Computed values

[r2SCAN+D4] ordered In₀.₃₇₅Ga₀.₆₂₅Se₀.₆₂₅S₀.₃₇₅ (P3m1), +1.5% biaxial strain in the (0001) plane: calculated smallest direct gap = 0.941 eV
[PET-OMat-S (machine-learned potential)] Mn2SiSe4 (I-42m) (remark: doubtful: it relaxed to a cell whose proportions differ from the given one's by over 8%): volume = 27 Å³ per atom
[DFT-PBEsol] RbInS2 (R-3m), on the lattice of RbRhS2: mean distance to the nearest neighbour = 2.650 Å, mean distance from the In site to its 6 nearest neighbours = 2.543 Å
[PET-OMat-S (machine-learned potential)] Ir₇Ni (Fm3̄m), +3% uniaxial strain along [110]: energy relative to the unstrained cell = 16.34 meV/atom, uniaxial stress, positive in tension = 11.83 GPa
[N12] sigma-Ta2Al (P42/mnm): calculated band gap = 0.0 eV [measured: band gap = 0 eV (metallic, no gap)]
[DFT-HSE06] BaTi₂O₅ (C2/m), at 8 GPa: calculated band gap = 3.3 eV [measured: BaTi2O5 (C2) at ambient pressure: band gap = 3.4 eV (single crystal, optical absorption edge)]
[DFT (LDA)] wurtzite InP, -0.8% biaxial strain in the (10-10) plane: calculated band gap = 0.5 eV [measured: InP (P63mc): band gap = 1.42 eV (nanostructure, 300 K, photoluminescence)]
[rVV10] NbW₃S₄Se₄ (Imm2), +2% uniaxial strain along [001]: density of states within about 0.4 eV of the Fermi level = 0.335 states/eV per atom, energy relative to the unstrained cell = 4.300 meV/atom, uniaxial stress, positive in tension = 3.244 GPa
[CHGNet 0.3.0 (machine-learned potential)] CuNi₂IO₆ (R3): volume = 11 Å³ per atom
[HSE06+D3(BJ)] Bi₃InSe₆ (R3̄m), R-3m order with 17% unlike pairs (remark: doubtful: it includes the strain energy of another functional's geometry): formation energy = -0.5 eV per atom
[DFT-HSE06] MnPt₂Sb (I4/mmm) (remark: doubtful: it includes the strain energy of another functional's geometry): formation energy = -0.5 eV per atom
[PBEsol+D3] CsSbN₂ (Fd3̄m): volume = 22 Å³ per atom
[PET-OMat-S (machine-learned potential)] Sr₂MgNbO₆ (C2/m), -1.5% biaxial strain in the (001) plane: volume = 13 Å³ per atom
[PET-OMat-S (machine-learned potential)] MgBeSe₂ (I4̄2d): volume = 22 Å³ per atom
[PET-OMat-S (machine-learned potential)] Fe₃As₂O₈ (P1̄), -2% biaxial strain in the (001) plane: energy relative to the unstrained cell = 4.287 meV/atom, mean in-plane stress, positive in tension = -2.450 GPa
[DFT-r2SCAN] HfW₃C₂N₂ (R3̄m) (remark: without LO-TO splitting): highest zone-center phonon frequency = 647 cm⁻¹